Simulation summary

Q: What does GFN1-xTB (tight binding) give for ordered CoGe0.25Si0.75 (R3)?
A: The volume is 11.6 Å³ per atom.

Task: estimate the DFT-LDA result for ordered PdGe0.25Si0.75 (Pm).
Answer: volume 14.6 Å³ per atom

Q: What does PET-OMAD-S (machine-learned potential) give for TaNb3P4 (C2)?
A: The volume is 15.5 Å³ per atom.

Task: estimate the PBE+D3(BJ) result for ordered CdSe0.5Te0.5 (R3m) (+2% equibiaxial strain in (0001)).
Answer: volume 32.7 Å³ per atom

Q: What does SevenNet-0 (machine-learned potential) give for NbSi4C5 (I-4m2) (-0.5% uniaxial strain along [001])?
A: The volume is 11.2 Å³ per atom.

When HfV2 (Fd-3m) is measured, the volume is 16.80 Å³/atom (diffraction).
Q: What does optB88-vdW give for cubic Laves phase HfV2?
A: The volume is 16.3 Å³ per atom.

Task: estimate the r²SCAN result for ordered Si0.5Ge0.25Sn0.25 (P3m1) (+2% equibiaxial strain in (0001)).
Answer: volume 25.0 Å³ per atom

Task: estimate the GGA-PBEsol result for GeHfO3 (Pm-3m).
Answer: volume 13.5 Å³ per atom

Task: estimate the PET-OMat-S (machine-learned potential) result for C2N4Ta5V (Cm).
Answer: volume 11.4 Å³ per atom

Q: What does DFT-LDA give for ordered Ge0.25Si0.75 (C2/m) (at 2 GPa)?
A: The volume is 19.6 Å³ per atom.

Task: estimate the PET-MAD-S 1.6 (machine-learned potential) result for Mo2N3W (P-3m1).
Answer: volume 10.0 Å³ per atom

Experiment gives unstrained WO3 (P21/c) a volume of 13.24 Å³/atom (diffraction).
Q: What does SevenNet-l3i5 (machine-learned potential) give for WO3 (Pm-3m) (-1.6% uniaxial strain along [001])?
A: The volume is 14.2 Å³ per atom.

As measured, HfO2 (Fm-3m) has a volume of 11.15 Å³/atom (diffraction).
Task: estimate the GGA-PBEsol result for cubic hafnia (Fm-3m).
Answer: volume 10.5 Å³ per atom

Task: estimate the PBE+D3(BJ) result for AlN4P3 (Pmm2).
Answer: volume 11.3 Å³ per atom

Task: estimate the DFT-LDA result for Cu2ZrP2 (P-3m1) (-0.8% biaxial strain in the (0001) plane).
Answer: volume 14.6 Å³ per atom

Task: estimate the GGA-PBEsol result for WCo2Ni2Si7 (R3m).
Answer: volume 13.1 Å³ per atom